HSE06 gives CuC4H4O4·H2O in Pmn21 a computed band-gap energy of 4.06 eV. r2SCAN+U+rVV10 gives Sr3Fe2O5Br2 in I4/mmm, tetragonal a net magnetization of 0.00 μB per atom. r2SCAN predicts that Hf2MoIn in P4/mmm, tetragonal has a mean atomic volume of 20.0 Å^3/atom. r2SCAN gives ordered Zr0.75Ti0.25O2 in I-42m, tetragonal a r2SCAN electronic dielectric constant of 5.25. r2SCAN+rVV10 gives the (110) surface of Ca3SbN in Pm-3m (remark: may be polar) an E_surf of 1.83 J/m². r2SCAN predicts that the (112) facet of Fe2TcGa in I4/mmm, tetragonal has a work function φ of 4.72 eV. r2SCAN gives As2Se5 in Fdd2 a bulk modulus K of 8 GPa. r2SCAN gives TlInS2 in R-3m, rhombohedral a formation energy of -0.70 eV atom⁻¹. r2SCAN predicts that the (20-23) facet of NiAs-type CrSe has an E_surf of 0.55 J/m². r2SCAN gives AlSb2Se2Cl4 in P-1, triclinic a formation energy of -1.08 eV atom⁻¹. HSE06 gives HgPdTeO6 in P-31c, trigonal a computed band-gap energy of 2.91 eV. r2SCAN predicts that YFe4Si2 in Pnnm, orthorhombic has a mean atomic volume of 14.2 Å^3/atom. r2SCAN+rVV10 predicts that the (011) facet of SrCa(CO3)2 in Pmc2_1, orthorhombic has an E_surf of 0.69 J/m². HSE06 gives half-Heusler ZrPdSn a mean atomic volume of 21.2 Å^3/atom. Experimentally, ZrPdSn (F-43m) has a volume of 21.05 Å³/atom (diffraction). rev-vdW-DF2 gives Ge3Te4 in R-3m a formation energy of -0.06 eV atom⁻¹. the RPA on the volume (on r2SCAN's orbitals) predicts that ullmannite-type PdSbTe has an equilibrium volume V0 within the random phase approximation (RPA) of 23.56 Å^3/atom. As measured, PdSbTe (P213) has a volume of 23.27 Å³/atom (diffraction). the RPA on formation and cohesion (on r2SCAN's orbitals) predicts that NiAs-type CuSn in P6_3/mmc, hexagonal has a cohesive energy E_coh from ACFDT-RPA of 3.34 eV atom⁻¹. r2SCAN gives MnNi3Ge2 in P2_1/m, monoclinic a shear modulus G of 38 GPa and a Young's modulus of elasticity of 104 GPa. r2SCAN+rVV10 predicts that tetragonal Na3PS4 in P-421c has a bulk modulus K of 29 GPa. rev-vdW-DF2 gives Nb2Te in P4/nmm, tetragonal a ρ of 8.08 g/cm^3, an energy above the convex hull of competing phases of 8 meV atom⁻¹ and an electronic DOS g(EF) of 0.86 per eV per atom. r2SCAN+rVV10 predicts that MnPSe3 in R-3, rhombohedral has a largest local moment of 4.38 μB, a saturation magnetic polarisation Js of 0.00 T and a ferromagnetic stabilization energy relative to the lowest competing magnetic order of -45 meV per magnetic atom. Measurements on it find an ordered moment of 4.666 μB (layered rhombohedral, powder, for Mn, 15 K, neutron magnetic PDF). r2SCAN predicts that TiSiO4 in F-43m has a formation energy of -3.11 eV atom⁻¹. HSE06 predicts that Ag2HgSiSe4 in I-42m, tetragonal has a net magnetization of 0.00 μB per atom. HSE06 gives famatinite Cu3SbS4 in I-42m a computed band-gap energy of 0.82 eV. Measurements on it find a band gap of 0.74 eV (famatinite, 298 K).